[r²SCAN] SrPd4P3 in P4/mmm: cell volume per atom = 16.7 Å^3/atom
[r²SCAN] Ba8Rh7SbF40 in P-1: cell volume per atom = 14.5 Å^3/atom
[r²SCAN] Pd7TlGe2 in C2/m: cell volume per atom = 15.7 Å^3/atom
[r²SCAN+rVV10] rhombohedral ZnAlAsS in R3m, rhombohedral: cell volume per atom = 21.1 Å^3/atom
[r²SCAN] orthorhombic Ca₂(O₂)F₂ in Cmce, orthorhombic: cell volume per atom = 12.4 Å^3/atom
[r²SCAN+rVV10] trigonal Ba₂ZrN₂ in P-3m1, trigonal: cell volume per atom = 21.9 Å^3/atom
[HSE06] tetragonal CuBS₂ in I-42d, tetragonal: cell volume per atom = 14.2 Å^3/atom
[vdW-DF-cx] tetragonal K₂MgGeTe₄ in I-42m, tetragonal: cell volume per atom = 32.2 Å^3/atom
[r²SCAN] ScHf2N2 in Immm: cell volume per atom = 14.0 Å^3/atom
[r²SCAN] monoclinic LiDyO₂ in P2₁/c, monoclinic: cell volume per atom = 12.9 Å^3/atom; vs lab value: volume 13.18 Å³/atom (diffraction)
[r²SCAN] rhombohedral Bi₆IrO₁₂ in R-3, rhombohedral: cell volume per atom = 15.2 Å^3/atom
[r²SCAN] trigonal Bi₁₅Mg₃₂VO₇₂ in P3, trigonal: cell volume per atom = 11.4 Å^3/atom